PBE+U gives Mn4LaBa2O8 (Cmmm) a largest spin moment on one atom of 4.420 μB. PET-OMAD-S (machine-learned potential) predicts that ScAuSTe (R3m) has an energy of formation of -0.70 eV per atom. PBEsol predicts that WGe2SiO8 (P3m1) (remark: without LO-TO splitting) has a top optical phonon of 1048 cm⁻¹. TPSS gives Hf2TiCN2 (P-3m1) (on the lattice of Hf2ZrCN2) a density of states within about 0.2 eV of the Fermi level of 0.368 states/eV per atom. PBEsol predicts that Cd2STe (C2/m) has a mean distance from the Cd site to its 6 nearest neighbours of 2.870 Å. PBE predicts that Ga4Al4N7As (Pm) (+0.8% uniaxial strain along [100]) has a longest distance from N to its first shell of neighbours of 2.038 Å and a mean transverse strain of -0.189 %. rev-vdW-DF2 predicts that ReMo3S8 (P-6m2) has a density of states within about 0.4 eV of the Fermi level of 0.256 states/eV per atom. LDA gives t-zirconia (uniaxially strained by +3.6% along [110]) (remark: without LO-TO splitting) a top optical phonon of 650 cm⁻¹. Experiment gives unstrained ZrO2 (tetragonal, P42/nmc) a highest zone-centre phonon of 648 cm⁻¹ (powder, Raman spectroscopy). LAK predicts that SnMnCa (P4/nmm) (remark: not the ground state) has a computed band gap of 0.00 eV. RPBE predicts that HfWSe8 (P422) has an energy of formation of -0.37 eV per atom. PBEsol predicts that Au2ClBr (P3m1) (remark: doubtful) has a mean distance to the nearest neighbour of 2.406 Å. PET-OMat-S (machine-learned potential) predicts that Ni5Co6Mn (P3m1) has a volume of 10.8 Å³ per atom.